Br6HgRbSc [P312]; N12-SX; theoretical E_g^dir 3.090 eV
h-BN; GW (G₀W₀@HSE06); theoretical E_g^dir 6.953 eV [experiment: BN (hexagonal (layered), P63/mmc): smallest direct gap 6.42 eV (film, 300 K, photocurrent excitation spectroscopy)]
kesterite Cu2S4SnZn, +1% uniaxial strain along [001]; DFT-HSE06; theoretical E_g^dir 1.440 eV; strain energy 0.334 meV/atom; σ_uniaxial (tensile > 0) 0.530 GPa
Br5Cs2KOZr [I4mm]; evGW0@PBEsol; theoretical E_g^dir 5.977 eV
Cd2SeTe2Zn [I-4m2], +1.2% shear strain between [001] and [100]; DFT-HSE06; theoretical E_g^dir 1.470 eV; strain energy 0.342 meV/atom; tangential stress 0.294 GPa
Cl4Zr [I-42m], at 8 GPa; r2SCAN+D3(BJ); theoretical E_g^dir 4.171 eV
Be2Se4TeZn3 [R3m]; DFT-r2SCAN; theoretical E_g^dir 2.074 eV
MgSSe5Zn5 [Cm]; evGW@r2SCAN; theoretical E_g^dir 2.742 eV
F3Li3MoO3 [R3]; revTPSS; theoretical E_g^dir 4.494 eV
Ag2I4InNa [P2/m], on the lattice of K2NaInI4; DFT (LDA); theoretical E_g^dir 1.853 eV
Al5AsNP3 [Imm2]; DFT-PBEsol; theoretical E_g^dir 1.183 eV
Cl6RbSbSr [P312], on the lattice of RbCaSbCl6; r2SCAN0; theoretical E_g^dir 5.335 eV
HgS5Sn4 [R-3m]; B1WC; theoretical E_g^dir 0.263 eV
BaSe3 [P-421m], +1.2% uniaxial strain along [100]; sX-LDA; theoretical E_g^dir 1.563 eV [experiment: unstrained BaSe3 (P-421m): smallest direct gap 1.7 eV (powder, optical absorption edge)]
GeSiC2 [P-4m2], at 4 GPa; GW (G₀W₀@r2SCAN); theoretical E_g^dir 2.790 eV
AgI4Li2Na [I-42m], -4.5% uniaxial strain along [110]; AK13; theoretical E_g^dir 4.943 eV
BeBrI3Na2 [Cm], on the lattice of BeAg2I3Br; DFT-r2SCAN; theoretical E_g^dir 4.809 eV
CsAgCdO2 [C2/m], on the lattice of CsNaCdO2; rVV10; theoretical E_g^dir 0.242 eV
MoTe2 [P-6m2]; CAM-B3LYP; theoretical E_g^dir 3.689 eV [experiment: MoTe2 (P63/mmc): smallest direct gap 1.06 eV (roughly, as the A exciton's energy, at an unstated temperature, by spectroscopic ellipsometry, on exfoliated multilayer flakes)]
rhombohedral LiNbO3 [R3c]; DFT-HSE06; theoretical E_g^dir 5.113 eV [experiment: smallest direct gap 3.9 eV (single crystal, 298 K, direct transition)]
Al4As4BSb [I-4m2]; DFT-HSE06; theoretical E_g^dir 1.101 eV
MgSe3Zn2 [I-4m2]; DFT-PBEsol; theoretical E_g^dir 1.574 eV
Al4GaN5 [R3m]; WC; theoretical E_g^dir 3.322 eV
Br5Cs2ITh [I4mm]; DFT-HSE06; theoretical E_g^dir 4.857 eV